Computed values

## WVSe2Te2 (space group P3m1)
DFT (LDA) results
net magnetization: 0.1 μB per atom

## Mg$_3$HgO$_4$ (space group Cmmm, orthorhombic)
DFT-PBEsol results
volume per atom: 11 Å3/atom

## NaCaLaF$_6$ (space group P3, trigonal), (0001) plane strained biaxially by -1%
vdW-DF3-opt1 results
strain energy E$_s$: 1.110 meV atom⁻¹
mean in-plane normal stress in the tension-positive convention: -1.319 GPa

## BaS2O6 (space group R3)
optPBE-vdW results
enthalpy of formation: -1.9 eV per atom

## Si7Ge9 (space group P3m1), +2.4% uniaxial strain along [0001]
DFT-HSE06 results
calculated E$_g$ (direct): 1.066 eV
strain energy E$_s$: 7.210 meV atom⁻¹
uniaxial stress (+ tensile, − compressive): 4.395 GPa

## PNSe (space group P32)
DFT-r2SCAN results
density: 3.674 g/cm^3
mean nearest-neighbor separation: 1.805 angstrom
unit-cell parameter a: 5.603 angstrom
lattice parameter c: 6.183 angstrom
avg. NN distance at the Se site (2 neighbors): 2.285 angstrom

## MgCdZn$_2$O$_4$ (space group I$\bar{4}$m2, tetragonal), (001) plane strained biaxially by +1%
DFT-PBEsol results
volume per atom: 11 Å3/atom

## InSn$_2$ (space group C2/m, monoclinic)
DFT-r2SCAN results
unit-cell parameter a: 5.721 angstrom
unit-cell parameter b: 3.359 angstrom
lattice parameter c: 8.560 angstrom
density: 7.205 g/cm^3
mean nearest-neighbor separation: 3.317 angstrom
conventional unit cell angle β: 99.22 deg

## TiMnRu$_2$ (space group P4/mmm, tetragonal)
MACE-MPA-0 (machine-learned potential) results
remark: without LO-TO splitting
highest Γ-point phonon frequency: 262 cm⁻¹

## Si$_5$C (space group P3m1, trigonal), (0001) plane strained biaxially by +1.6%
optPBE-vdW results
electronic DOS in a window of about ±0.2 eV centered on the Fermi energy: 0.051 states/eV per atom
strain energy E$_s$: 5.658 meV atom⁻¹
mean in-plane normal stress in the tension-positive convention: 3.240 GPa

## TiCo$_2$Al (space group Fm$\bar{3}$m, cubic), lattice fixed to that of TiAg$_2$Al
DFT (LDA) results
electronic DOS in a window of about ±0.2 eV centered on the Fermi energy: 0.550 states/eV per atom
avg. Fermi velocity v$_F$: 2.860 10⁵ m/s
spin polarisation near the Fermi level: 67.31 %
largest atomic spin magnetic moment: 0.686 Bohr magnetons

## NaInS$_2$ (space group R$\bar{3}$m, rhombohedral)
r2SCAN+D3(BJ) results
calculated band gap E$_g$: 2.3 eV
experiment: band gap = 2.3 eV

## Cu$_2$ZnSnS$_4$ (space group I$\bar{4}$, tetragonal), (001) plane strained biaxially by +3.6%
DFT-r2SCAN results
volume per atom: 20 Å3/atom
experiment: unstrained Cu2ZnSnS4 (I-4): volume = 20.02 Å³/atom (293 K, diffraction)

## BaAgInGa$_2$ (space group Imm2, orthorhombic)
DFT-r2SCAN results
volume per atom: 25 Å3/atom

## HfNb$_2$N (space group P4/nmm, tetragonal)
PET-MAD-S 1.6 (machine-learned potential) results
lowest ω$_{opt}$(Γ) (< 0 if imaginary): 65.60 cm⁻¹

## W2IrRu (space group I4/mmm)
vdW-DF-cx results
electronic DOS in a window of about ±0.2 eV centered on the Fermi energy: 0.767 states/eV per atom
avg. Fermi velocity v$_F$: 6.054 10⁵ m/s

## Nb$_3$Au$_2$ (space group I4/mmm, tetragonal), (001) plane strained biaxially by -1.2%
MACE-MPA-0 (machine-learned potential) results
strain energy E$_s$: 4.118 meV atom⁻¹
mean in-plane normal stress in the tension-positive convention: -2.972 GPa

## CdS (space group P4$_2$/mnm, tetragonal)
r2SCAN+D4 results
remark: without LO-TO splitting
highest Γ-point phonon frequency: 318 cm⁻¹
experiment: CdS (F-43m): highest zone-centre phonon = 246 cm⁻¹ (film, 4.1 nm, 100 K, in situ resonant Raman)

## LiCdInSe$_3$ (space group Cm, monoclinic)
r2SCAN+D4 results
remark: doubtful: it includes the strain energy of another functional's geometry
enthalpy of formation: -0.9 eV per atom

## AlGaSb$_2$O$_8$ (space group P2, monoclinic), (001) plane strained biaxially by -1%
DFT-PBEsol results
remark: without LO-TO splitting
highest Γ-point phonon frequency: 775 cm⁻¹

## Pt$_5$SnSb (space group P4/mmm, tetragonal)
DFT (LDA) results
enthalpy of formation: -0.3 eV per atom

## VGeO$_4$ (space group I$\bar{4}$, tetragonal), uniaxially strained by -1% along [001]
DFT-r2SCAN results
largest atomic spin magnetic moment: 0.797 Bohr magnetons
strain energy E$_s$: 0.234 meV atom⁻¹
uniaxial stress (+ tensile, − compressive): -0.414 GPa

## Ba$_4$FeCoO$_6$ (space group C2/m, monoclinic)
HISS results
G$_H$: 43.73 GPa
Young's modulus (Voigt–Reuss–Hill average): 114.0 GPa
highest zone-center phonon frequency of the computed cell: 543.2 cm⁻¹
largest atomic spin magnetic moment: 3.508 Bohr magnetons
E$_{mix}$ (ref. Ba$_2$FeO$_3$ and Ba$_2$CoO$_3$, both Immm): -9.659 meV atom⁻¹
ν (Hill average): 0.303

## 4H-Ag (space group P6$_3$/mmc, hexagonal), uniaxially strained by +2.4% along [11$\bar{2}$0]
EAM (force field) results
strain energy E$_s$: 2.664 meV atom⁻¹
uniaxial stress (+ tensile, − compressive): 1.943 GPa